{"formula": "yttrium scandium gallium nitride Y3Sc4GaN8", "sg": "Pmmm, no. 47", "case": "uniaxial [100] strain of +1%", "xc": "PBEsol", "volume per atom [Å³/atom]": 12.3}
{"formula": "half-Heusler MgCuSn", "expt.": "volume 20.09 Å³/atom (diffraction)", "xc": "LDA", "volume per atom [Å³/atom]": 18.7}
{"formula": "Na2Fe2O3F2", "sg": "C2/m, no. 12", "xc": "PBE+U", "volume per atom [Å³/atom]": 15.6}
{"formula": "chromium nickel telluride CrNiTe2", "sg": "P-3m1, no. 164", "xc": "PBEsol", "volume per atom [Å³/atom]": 18.9}
{"formula": "aluminum tantalate", "sg": "P-4m2, no. 115", "expt.": "AlTaO4 (C2/m): volume 11.73 Å³/atom (diffraction)", "xc": "PET-MAD-S 1.6+D3(BJ) (machine-learned potential)", "volume per atom [Å³/atom]": 9.8}
{"formula": "beryllium zinc oxide Be3ZnO4", "sg": "Pm, no. 6", "xc": "MACE-MPA-0 (machine-learned potential)", "volume per atom [Å³/atom]": 8.3}
{"formula": "chromium(II) iodide", "sg": "P21, no. 4", "case": "uniaxial [100] strain of -3%", "expt.": "unstrained CrI2 (Cmc21): volume 33.43 Å³/atom (diffraction)", "xc": "SevenNet-l3i5+D3(BJ) (machine-learned potential)", "volume per atom [Å³/atom]": 31.2}
{"formula": "RuRhAl2 intermetallic", "sg": "Fm-3m, no. 225", "xc": "PBE", "volume per atom [Å³/atom]": 13.6}